Calculated properties

| crystal | symmetry | lab value | method | result |
|---|---|---|---|---|
| potassium tetrafluorocuprate(II) (K2CuF4) | Cmce, No. 64 | - | constrained RPA (on PBEsol's bands without spin) | ratio of the cost of moving an electron between two ions to its orbitals' spread by hopping 6.16; ratio U/W of the frontier d bands by constrained RPA 5.76; repulsion U in the frontier d bands by constrained RPA 2.8 eV |
| BaMgSe2 | R-3m, No. 166 | - | r2SCAN with spin-orbit coupling | band gap with spin-orbit coupling in r2SCAN 2.12 eV |
| La2O2Br | P4/nmm, No. 129 | - | r2SCAN+rVV10 | volume 23 Å³/atom |
| NiGaO(AsO4) | C2/c, No. 15 | - | hybrid DFT (HSE06) | computed least direct gap 3.80 eV; density 5.15 g/cm³ |
| TiTcI2Cl6 | Cmmm, No. 65 | - | hybrid DFT (HSE06) | computed band gap 0.9 eV |
| Cd2(OH)3F | Imm2, No. 44 | - | r2SCAN+D4 | volume 11 Å³/atom |
| hydrogen sulphide (H2S) | Pbcm, No. 57 | - | r2SCAN+D4 | computed least direct gap 4.95 eV |
| K5CuSb2 | R-3m, No. 166 | - | HSEsol | net moment 0.0 μB/atom |
| NbPS3 | R-3, No. 148 | - | r2SCAN+rVV10 | net moment 0.0 μB/atom |
| Er(OH)2Cl | P21/m | volume 11.92 Å³/atom (140 K, diffraction) | vdW-DF-cx | volume 11 Å³/atom |
| LiNi3O4 | I4/mmm, No. 139 | - | DFT (r2SCAN) | computed band gap 0.0 eV |
| NiCoO2 | R-3m, No. 166 | - | DFT-PBE | shear modulus 83 GPa; Young's modulus 220 GPa |
| (C2H3N)2(Br2) | C2/m | - | HSE06+D3 | net moment 0.0 μB/atom |
| Na6MgF8 | Fm-3m, No. 225 | - | hybrid DFT (HSE06) | computed band gap 8.7 eV |
| KCd4P3 | R-3m | - | DFT (r2SCAN) | density 4.92 g/cm³; energy above competing phases -32 meV/atom; cohesive energy 2.22 eV/atom |
| LiHC2O4·H2O | P1, No. 1 | - | GW (G0W0@r2SCAN) | computed band gap 7.3 eV |
| defect chalcopyrite zinc thiogallate | - | - | hybrid DFT (HSE06) | computed band gap 3.6 eV |
| ScMnCo2 | P3m1, No. 156 | - | DFT (r2SCAN) | energy of formation -0.2 eV/atom |
| Co2InSe2 | I4/mmm, No. 139 | - | DFT (r2SCAN) | density 6.36 g/cm³; energy above competing phases 217 meV/atom; cohesive energy 3.57 eV/atom; states at Fermi level 0.48 per eV per atom |
| K8Ni2Mo3O16 | P1, No. 1 | - | r2SCAN+U | energy of formation -1.9 eV/atom |
| Ba3BiBr3 | Pm-3m, No. 221 | - | r2SCAN+rVV10 | energy of formation -2.0 eV/atom |
| K3RhO3 | Cmcm, No. 63 | - | a learned potential, which relaxed it where DFT didn't | volume, as a learned potential alone relaxes it 19.13 Å³ per atom; formation energy, as a learned potential alone relaxes it -1.251 eV per atom; energy above rivals, as a learned potential alone relaxes it 1 meV per atom |
| LiSrVO4 | Pna21 | - | DFT (r2SCAN) | computed band gap 4.1 eV |
| Li2Ni3O6 | C2/m, No. 12 | - | r2SCANh | largest atomic moment 0.88 μB; magnetisation 0.00 T |
| LiOsWO6 | Pbcn, No. 60 | - | r2SCAN+rVV10 | energy of formation -1.9 eV/atom |
| Ca3C6ICl5 | R3m, No. 160 | - | r2SCAN+rVV10 | computed band gap 0.0 eV |
| MgPt | P213, No. 198 | - | DFT (r2SCAN) | net moment 0.0 μB/atom |
| YCrAs2 | R-3m | - | DFT-PBE | energy of formation -0.8 eV/atom |
| Cs2KAs | P63/mmc | - | DFT-PBE | computed band gap 0.0 eV |
| Mg2IrGa | F-43m, No. 216 | - | DFT (r2SCAN) | computed band gap 0.0 eV |
| SbBrF2 | I-4, No. 82 | - | r2SCAN+D4 | net moment 0.0 μB/atom |
| LaPt3Cu2 | P6/mmm, No. 191 | - | DFT (r2SCAN) | volume 17 Å³/atom |